1. 3R β-CuCNS: optPBE-vdW theoretical lowest direct band-gap energy E$_{dir}$ 2.533 eV [measured: CuCNS (rhombohedral beta-CuCNS, R3m): smallest direct gap 3.84 eV (film, UV-vis absorption)]
2. SnGeSe4 (space group C2/m), +1.5% biaxial strain in the (100) plane: N12-SX theoretical lowest direct band-gap energy E$_{dir}$ 0.985 eV
3. Rb3AuBr2 (space group Immm): DD-r²SCANH theoretical lowest direct band-gap energy E$_{dir}$ 5.324 eV
4. ScVO$_{4}$ (space group Cmcm): DD-PBE0 theoretical lowest direct band-gap energy E$_{dir}$ 5.320 eV [measured: ScVO4 (I41/amd): optical gap 3.49 eV (77 K, lowest band of the luminescence excitation spectrum)]
5. rock-salt SrSe (space group Fm-3m), -1.2% biaxial strain in the (001) plane: AM05 theoretical lowest direct band-gap energy E$_{dir}$ 2.644 eV [measured: unstrained SrSe (Fm-3m): smallest direct gap 4.47 eV (single crystal, optical spectra)]
6. Na$_{2}$InGaS$_{4}$ (space group I-42m): TPSSh theoretical lowest direct band-gap energy E$_{dir}$ 2.598 eV
7. RbNa$_{2}$SbSeS$_{3}$ (space group Cm): DD-PBE0 theoretical lowest direct band-gap energy E$_{dir}$ 4.010 eV
8. Zn4InGaO7 (space group P63/mmc), -1.2% biaxial strain in the (0001) plane: BEEF-vdW theoretical lowest direct band-gap energy E$_{dir}$ 1.057 eV
9. MgCaCs2I2Br4 (space group I4/mmm, no. 139): SG4 theoretical lowest direct band-gap energy E$_{dir}$ 3.385 eV
10. Cd3MgSe3Te (space group P3m1): M05 theoretical lowest direct band-gap energy E$_{dir}$ 2.635 eV
11. ordered Ga$_{0.2}$Al$_{0.8}$P (space group I-4): HSE06 theoretical lowest direct band-gap energy E$_{dir}$ 2.782 eV
12. InB$_{2}$N$_{3}$ (space group P3m1): HSE06 theoretical lowest direct band-gap energy E$_{dir}$ 1.070 eV, orientationally averaged effective hole mass (harmonic average) 1.068 m_e
13. Ba2BiSbO6 (space group R-3), -2% biaxial strain in the (0001) plane: DD-RSH-CAM theoretical lowest direct band-gap energy E$_{dir}$ 4.903 eV
14. Al$_{5}$PAsSb$_{3}$ (space group Imm2): PBEsol theoretical lowest direct band-gap energy E$_{dir}$ 0.894 eV
15. SnInPSe (space group P3m1): HSE06+D3(BJ) theoretical lowest direct band-gap energy E$_{dir}$ 0.721 eV
16. CdPb2SeTe2 (space group I-4m2): TASK theoretical lowest direct band-gap energy E$_{dir}$ 2.137 eV